{"formula": "CuPt-ordered In0.5Ga0.5Sb", "xc": "SevenNet-l3i5 (machine-learned potential)", "vt (polycrystal) [km s⁻¹]": 1.650, "Debye temperature from elastic constants [K]": 170.6}
{"formula": "SnZrCl8", "sg": "P2", "xc": "PBE+D3(BJ)", "frequency of the lowest Γ-point optical mode (negative values denote imaginary frequencies) [cm⁻¹]": 41.63, "mean high-frequency relative permittivity": 3.433, "n_avg (long-wavelength limit, mean over directions)": 1.853}
{"formula": "TiSiO4 (titanium orthosilicate)", "sg": "F-43m", "xc": "DFT (PBE)", "remark": "without LO-TO splitting", "highest Γ-point phonon frequency [cm⁻¹]": 1053}
{"formula": "1T-SnSSe", "case": "-0.5% biaxial strain in the (0001) plane", "measured": "SnSSe (alloy, P-3m1): band gap 1.59 eV (nanostructure, diffuse reflectance)", "xc": "PBE+D3(BJ)+SOC", "calculated E_gap [eV]": 0.67}
{"formula": "CoNiSr2O6", "sg": "P4/mmm", "case": "-2.4% biaxial strain in the (100) plane", "xc": "DFT (PBE)", "N(E) within ~0.2 eV of EF [states/eV per atom]": 0.839, "spin polarization near the Fermi level [%]": -77.90, "largest on-site spin moment [Bohr magnetons]": 1.931, "strain energy [meV atom⁻¹]": 11.61, "average in-plane stress (tensile positive) [GPa]": -7.068}
{"formula": "MoW2O9", "sg": "Cmmm", "case": "+2% uniaxial strain along [010]", "xc": "DFT (PBEsol)", "maximum distance from O to its first-shell neighbors [angstrom]": 1.927, "⟨ε⊥⟩ [%]": -0.254}
{"formula": "epsilon-iron monosilicide", "sg": "P2_13", "xc": "DFT (PBEsol)", "volume per atom [Å³/atom]": 10.8}
{"formula": "ordered Mg0.5Zn0.5O", "sg": "Ima2", "xc": "DFT (PBEsol)", "theoretical density [g/cc]": 4.273, "mean nearest-neighbor separation [angstrom]": 1.967, "lattice parameter a [angstrom]": 6.440, "b-axis lattice constant [angstrom]": 6.420, "lattice parameter c [angstrom]": 9.149}
{"formula": "TlPbI3 (thallium lead iodide)", "sg": "Pm-3m", "xc": "revPBE", "B0 [GPa]": 13}
{"formula": "CdSrO2", "sg": "R-3m", "xc": "RPBE", "effective mass of electrons [mₑ]": 0.28}
{"formula": "CdS (cadmium sulfide)", "sg": "P6_3/mmc", "case": "-1% uniaxial strain along [11-20]", "measured": "unstrained CdS (hexagonal, P63mc): density 4.82 g/cm³ (298 K)", "xc": "DFT (PBEsol)", "lattice parameter a [angstrom]": 3.820, "lattice parameter c [angstrom]": 6.388, "theoretical density [g/cc]": 5.991, "mean nearest-neighbor separation [angstrom]": 2.710, "d_min(S–first shell) [angstrom]": 2.710, "maximum distance from S to its first-shell neighbors [angstrom]": 2.728}
{"formula": "CHfSiO6", "sg": "P1", "case": "+2% biaxial strain in the (100) plane", "xc": "DFT (PBEsol)", "calculated E_gap [eV]": 4.64}
{"formula": "In3PAs2", "sg": "Pmm2", "case": "-1% biaxial strain in the (001) plane", "xc": "MACE-MPA-0 (machine-learned potential)", "frequency of the lowest Γ-point optical mode (negative values denote imaginary frequencies) [cm⁻¹]": 37.39}
{"formula": "Ni2NBr", "sg": "P3m1", "xc": "PW91", "volume per atom [Å³/atom]": 14.6}
{"formula": "fluorite-type cobalt disilicide", "sg": "Fm-3m", "xc": "DFT (LDA)", "remark": "without LO-TO splitting", "highest Γ-point phonon frequency [cm⁻¹]": 348}
{"formula": "cubic Laves phase Zn2Mg", "measured": "Zn2Mg (P63/mmc): volume 16.23 Å³/atom (diffraction)", "xc": "rVV10", "volume per atom [Å³/atom]": 16.9}
{"formula": "VTa3C2N2", "sg": "P3m1", "xc": "DFT (PBEsol)", "theoretical density [g/cc]": 12.86, "mean nearest-neighbor separation [angstrom]": 2.182, "lattice parameter a [angstrom]": 2.933, "lattice parameter c [angstrom]": 11.19, "⟨d⟩ from the Ta site to its 6 NNs [angstrom]": 2.219}
{"formula": "TiAl2SrO6", "sg": "P4/mmm", "xc": "r²SCAN+rVV10", "volume per atom [Å³/atom]": 9.7}
{"formula": "CuGa2", "sg": "P4/mmm", "xc": "DFT (r2SCAN)", "frequency of the lowest Γ-point optical mode (negative values denote imaginary frequencies) [cm⁻¹]": 43.35}
{"formula": "ScGaO3", "sg": "R32", "xc": "DFT (PBE)", "remark": "doubtful: it includes the strain energy of another functional's geometry", "enthalpy of formation [eV per atom]": -2.62}
{"formula": "Na2O (sodium oxide)", "sg": "Pn-3m", "xc": "MACE-MPA-0 (machine-learned potential)", "frequency of the lowest Γ-point optical mode (negative values denote imaginary frequencies) [cm⁻¹]": -99.85}
{"formula": "ordered Zr0.5Ti0.5Si", "sg": "Pmn2_1", "xc": "DFT (PBEsol)", "enthalpy of formation [eV per atom]": -0.92}
{"formula": "SnCrO5", "sg": "Pm", "xc": "DFT (PBEsol)", "remark": "doubtful", "hole effective mass (harmonic mean over directions) [mₑ]": 1.525}
{"formula": "SnPb2Hg", "sg": "Cm", "xc": "DFT (r2SCAN)", "volume per atom [Å³/atom]": 28.7}